DFT results

With MACE-MPA-0 (machine-learned potential), we obtain for the potassium tantalum vanadium oxide K₂TaVO₆ (Fm3̄m) (cell parameters taken from K₂TaNbO₆) (remark: without LO-TO splitting) a highest phonon wavenumber at q = 0 (without LO–TO splitting) of 729 cm^-1.
With DFT (PBEsol), we obtain for RhCd2 (P4/mmm) (+0.8% biaxial strain in the (001) plane) a mean atomic volume of 21 A^3/atom.
With DFT (PBEsol), we obtain for the Eu-Zn-In compound Eu₆ZnIn (P6̄m2) a total magnetic moment per atom of 5.5 μB/atom.
Calculations on MgHg₃Se₂Te₂ (P3m1) with PET-OMat-S (machine-learned potential) yield a C44 of 11.16 GPa.
With DFT (LDA), we obtain for W₃MoSe₄Te₄ (Pm) (remark: doubtful) an electron effective mass m* of 0.49 m0.
Calculations on Fe7Co (C2/m) (+3% uniaxial strain along [001], other dimensions held) with EAM (force field) yield an E_strain of 9.795 meV per atom and a tension-positive uniaxial stress of 8.487 GPa.
Calculations on CaCrF4 (I4/mcm) (spins ferromagnetic) with DFT (PBEsol) yield a mean atomic volume of 13 A^3/atom.
Calculations on Pb2BiNbO6 (Amm2) with DFT (r2SCAN) yield a directional harmonic mean hole mass ⟨1/mh*⟩⁻¹ of 0.664 m0.
With MEAM (force field), we obtain for the Fe-Co-Mn compound FeCoMn₂ (F4̄3m) (ε_biax = -1% in the (111) plane) an E_strain of 2.546 meV per atom and an average in-plane stress (tensile positive) of -3.541 GPa.
With DFT (PBEsol), we obtain for Zn4SSe2Te (Cm) an electron effective mass m* of 0.10 m0.
With DFT (PBE), we obtain for Cr₃BGe (I4/mcm) a formation energy of 0.0 eV atom⁻¹.
Calculations on an isolated sheet of HfO₂ (hafnia) with DFT (PBEsol) yield a computed E_gap of 4.8 eV.
With PET-OMat-S (machine-learned potential), we obtain for Nb₂W₃C₂N₃ (Pm) a B0 of 354 GPa.
Calculations on HfN (hafnium nitride) (P6₃/mmc) with DFT (r2SCAN) yield a density of states within about 0.2 eV of the Fermi energy of 0.320 states/eV per atom and an average electron speed at the Fermi level of 6.315 10⁵ m/s.
With DFT (PBEsol), we obtain for orthorhombic magnesium silicon nitride (cell parameters taken from MnSiN₂) an electron effective mass m* of 0.37 m0.
With DFT (PBE), we obtain for Ba₂PNbO₆ (P4/mmm) (cell parameters taken from Ba₂AsNbO₆) a density of states within about 0.2 eV of the Fermi energy of 0.059 states/eV per atom.
With DFT (PBE), we obtain for ZnSnPAs (I212121) an a of 5.800 angstrom, a unit-cell edge length b of 5.830 angstrom, a unit-cell parameter c of 11.70 angstrom, a ρ_calc of 4.868 g/cc and a mean distance to the closest neighbouring atom of 2.469 angstrom.
As measured, unstrained CuF2 (P21/c) has a volume of 11.57 Å³/atom (diffraction). With DFT (PBEsol), we obtain for CuF2 (P42/mnm) (+2.4% biaxial strain in the (001) plane) a mean atomic volume of 11 A^3/atom.
In experiments on unstrained SiO2 (P3221), the highest zone-centre phonon is 1157 cm⁻¹ (1.5 K, infrared reflectivity fit). With PET-OMAD-S+D3(BJ) (machine-learned potential), we obtain for α-quartz SiO2 (P3221) (-1% biaxial strain in the (0001) plane) (remark: without LO-TO splitting) a highest phonon wavenumber at q = 0 (without LO–TO splitting) of 1117 cm^-1.
Calculations on ZrSi₃O₈ (P3m1) with DFT (r2SCAN) yield a mean atomic volume of 20 A^3/atom.
Calculations on Ta2O5 (Pmmn) with SevenNet-l3i5 (machine-learned potential) (remark: doubtful) yield an energy per atom referenced to the Pmm2 structure of -43.60 meV per atom.
Calculations on W₄Se₇Te (Cm) (ε_biax = -1.2% in the (100) plane) with PBE+D3(BJ) (remark: doubtful) yield an electron effective mass m* of 0.43 m0.
Calculations on ZrGeO₄ (zirconium germanate) (I4̄m2) with rigid-ion Morse (force field) (remark: doubtful: it relaxed to a cell whose proportions differ from the given one's by over 8%) yield a Hill-averaged shear modulus GH of 82.69 GPa, a Young's modulus (Voigt–Reuss–Hill average) of 220.1 GPa, a C11 of 437.2 GPa, a C12 of 125.3 GPa, a C13 of 143.6 GPa and a C33 of 285.5 GPa.
With DFT (r2SCAN), we obtain for GaAl₄PAs₄ (R3m) (ε_biax = +2% in the (0001) plane) (remark: without LO-TO splitting) a highest phonon wavenumber at q = 0 (without LO–TO splitting) of 435 cm^-1.
With DFT (PBEsol), we obtain for the titanium tungsten iridium silicide Ti₄W₃IrSi₈ (Pm) (ε_[010] = +1%, uniaxial) a mean atomic volume of 14 A^3/atom.
With GFN1-xTB (tight binding), we obtain for the cobalt nickel silicide Co₃NiSi₈ (Pm3̄m) (ε_[110] = +2%, uniaxial) a mean atomic volume of 14 A^3/atom.
Calculations on GePN₃ (Amm2) with DFT (PBE) yield an electron effective mass m* of 0.44 m0.
With PBE+D3(BJ), we obtain for HfPtSSe₃ (P3m1) a mean atomic volume of 22 A^3/atom.
Calculations on ScGaO3 (R32) (on the lattice of ScAlO3) with hybrid DFT (HSE06) yield a computed direct gap Eg,dir of 5.966 eV.
With DFT (r2SCAN), we obtain for the titanium vanadium nitride TiVN₂ (Pmm2) (ε_biax = +2% in the (010) plane) a maximum distance from V to its first-shell neighbors of 2.118 angstrom and an out-of-plane strain ε⊥ for the (010) orientation of -1.013 %.
Calculations on anti-Ruddlesden–Popper Ca₄Bi₂O with DFT (LDA) yield a computed direct gap Eg,dir of 0.971 eV.
With PBE0, we obtain for In2GaAlSb4 (P-4m2) (+3% uniaxial strain along [001]) a computed direct gap Eg,dir of 1.202 eV.